formula & symmetry & system & experiment & functional & remark & result \\
\hline
rock-salt TiN & Fm-3m & under biaxial strain of -0.75% in the (001) plane & - & GFN1-xTB (tight binding) & - & energy relative to the unstrained cell 1.022 meV/atom; mean in-plane stress, positive in tension -2.993 GPa \\
Bi$_2$Ag$_3$PS$_6$ & P-3m1 & - & - & PET-OMat-S (machine-learned potential) & - & volume 21 Å³/atom \\
SnSi5C6 & Pm & - & - & HSE06 & - & calculated band gap 1.8 eV \\
Bi$_2$GaTl & P4/mmm & +1.6% uniaxial strain parallel to [100] & - & LAK & doubtful & mean Fermi velocity 6.279 10⁵ m/s; energy relative to the unstrained cell 0.721 meV/atom \\
BiSbTe2 & P3m1 & -1.2% biaxial strain in the (0001) plane & - & PBE+D3(BJ) & - & volume 32 Å³/atom \\
GeSi$_7$ & R3 & under biaxial strain of -0.5% in the (0001) plane & - & GFN1-xTB (tight binding) & - & volume 20 Å³/atom \\
VTiC$_2$ & R-3m & - & - & PBE & - & density of states within about 0.2 eV of the Fermi level 0.418 states/eV per atom \\
hexagonal Ag2O & P-3m1 & +2% uniaxial strain along [11-20], other dimensions held & - & r2SCAN & - & density of states at the Fermi level 0.631 states/eV per atom; mean Fermi velocity 3.629 10⁵ m/s; energy relative to the unstrained cell 2.236 meV/atom; uniaxial stress, positive in tension 2.450 GPa \\
MoW$_3$ & P2/m & +1.5% uniaxial strain parallel to [100] & - & PBEsol & doubtful & energy relative to the unstrained cell 3.726 meV/atom \\
L12 PtFe$_3$ & - & - & volume = 14.49 Å³/atom (diffraction) & MACE-MPA-0 (machine-learned potential) & - & volume 13 Å³/atom \\
Nb$_2$Ti$_5$N$_7$ & C2/m & under biaxial strain of +1.5% in the (010) plane & - & PBE & - & calculated band gap 0.0 eV \\
AlLuLa$_2$O$_6$ & R3 & - & - & PBE & - & calculated smallest direct gap 4.238 eV \\
AlN & P-6m2 & - & - & PBEsol & - & energy relative to the zinc blende structure 722.2 meV/atom \\
Rh$_3$YC & Pm-3m & uniaxially strained by +3% along [111], zero transverse strain & - & r2SCAN+D3(BJ) & - & energy relative to the unstrained cell 12.45 meV/atom; uniaxial stress, positive in tension 9.132 GPa \\
W3NbS7Se & P3m1 & +2% biaxial strain in the (0001) plane & - & r2SCAN+D3(BJ) & doubtful & density of states within about 0.4 eV of the Fermi level 0.188 states/eV per atom \\
WSTe & - & two-dimensional crystal & - & r2SCAN & doubtful & ionization energy 4.4 eV \\